First-principles data

Crystal	Space group	System	Method	Result	experiment
VPd15Ga2Al2	P4/mmm	-	DFT (PBE)	cell length a 3.905 angstrom; lattice constant c 19.55 angstrom	-
LaGa3	Pm-3m	-	r2SCAN meta-GGA	volume 22 Å^3/atom	-
In3GaTe2Se2	-	sheet, -1% uniaxial strain in its plane, at right angles to a shortest lattice vector	PBE+D3	conduction-band effective mass 0.20 mₑ	-
infinite-layer FeO₂Sr	-	non-spin-polarized	DFT (PBE)	N(E) within ~0.4 eV of E_F 1.107 states/eV per atom	-
indium(II) selenide	Pnnm	-	DFT (PBEsol)	ρ_calc 6.345 g/cm^3; mean NN distance 2.641 angstrom; cell length a 4.464 angstrom; b 11.03 angstrom; lattice constant c 4.121 angstrom; mean Se-site bond distance (CN = 3) 2.685 angstrom	InSe (phase not stated): density 5.55 g/cm³
PbMnAs2	R3m	at 4 GPa	DFT (PBEsol)	cell length a 4.079 angstrom; lattice constant c 20.14 angstrom; ρ_calc 7.075 g/cm^3; mean NN distance 2.426 angstrom	-
N₃Nb₂Ta	Cm	(001) in-plane biaxial strain of -1.6%	DFT (PBEsol)	N(E) within ~0.2 eV of E_F 0.089 states/eV per atom; energy relative to the unstrained structure 13.22 meV per atom; average in-plane normal stress (+ tensile, − compressive) -12.53 GPa	-
CdMgO₃Zn	P3̄m1	(112̄0) in-plane biaxial strain of -2%	SevenNet-l3i5 (machine-learned potential)	energy relative to the unstrained structure 6.980 meV per atom; average in-plane normal stress (+ tensile, − compressive) -5.117 GPa	-
h-boron nitride	P6₃/mmc	under uniaxial strain of -1% in the [112̄0] direction	non-SCC DFTB+LJ (tight binding)	calculated minimum direct energy gap 3.419 eV	BN (hexagonal (layered), P63/mmc): smallest direct gap 6.42 eV (film, 300 K, photocurrent excitation spectroscopy)
TmVO4	I41/amd	+2% uniaxial strain along [110]	r2SCAN meta-GGA	net magnetic moment μ 0.3 Bohr magnetons per atom	-
mercury gallium sulfide	Aem2	-	PET-MAD-S 1.6+D3(BJ) (machine-learned potential)	volume 22 Å^3/atom	HgGa2S4 (I-4): volume 22.21 Å³/atom (diffraction)
CHfN₂Ti₂	P3m1	-	DFT (PBE)	cell length a 3.115 angstrom; lattice constant c 7.574 angstrom; ρ_calc 8.197 g/cm^3; mean NN distance 2.174 angstrom; shortest C–X distance (X in the first shell) 2.171 angstrom; distance from carbon to the furthest atom in its first coordination sphere 2.242 angstrom	-